Simulation summary

formula  space group  system  expt.  method  remark  result
Ta2MoCO2  Pm  -  -  HISS  -  density of states within about 0.2 eV of the Fermi level 0.323 states/eV per atom
TeSe3O8  Ama2  uniaxial strain ε = -3% along [010]  -  rVV10  -  lowest optical phonon at the zone centre (negative if imaginary) -31.36 cm⁻¹
Ta2WO8  Cm  +0.75% biaxial strain in the (001) plane  -  SevenNet-0 (machine-learned potential)  -  volume 14.4 Å³/atom
ordered Mg0.5Zn0.5O  Cmmm  P = 4.5 GPa  Mg0.5Zn0.5O (alloy, P63mc): band gap = 4.5 eV (film)  HSE06  -  calculated smallest direct gap 3.865 eV
CaMn2Bi2  P-3m1  -  ordered moment = 3.85 μB (trigonal CaAl2Si2-type, for Mn, neutron diffraction)  SCAN  not the ground state  density of states within about 0.2 eV of the Fermi level 0.339 states/eV per atom; spin polarisation near the Fermi level -68.82 %; largest spin moment on one atom 4.421 μB
Mo2PtRh  Pmm2  -  -  r2SCAN  -  density 13.76 g/cm³; mean distance to the nearest neighbour 2.725 Å; lattice constant a 2.728 Å; lattice constant b 4.439 Å; lattice constant c 4.884 Å; mean distance from the Rh site to its 12 nearest neighbours 2.755 Å
K3NaTe2  P-4m2  -  -  SevenNet-0 (machine-learned potential)  -  elastic constant C44 2.98 GPa; Poisson's ratio (Hill average) 0.367; longitudinal speed of sound in a polycrystal 2.792 km/s; transverse speed of sound in a polycrystal 1.282 km/s; elastic Debye temperature 122.3 K
Co2NiPt3Cu6  C2/m  -  -  r2SCAN+rVV10  doubtful: it includes the strain energy of another functional's geometry  formation energy 0.02 eV/atom
W2Ru3PtNi2  Fmmm  -  -  PBEsol  -  volume 13.4 Å³/atom
zinc-blende GaSb  F-43m  under +1.2% shear between [001] and [110]  -  rev-vdW-DF2  -  energy relative to the unstrained cell 0.502 meV/atom; shear stress 0.391 GPa
InAlO3  R3m  at 6 GPa  -  PBEsol  -  calculated smallest direct gap 2.611 eV
Mo2S2SeTe  Cm  -2% biaxial strain in the (100) plane  -  rVV10  without LO-TO splitting  highest zone-center phonon 411 cm-1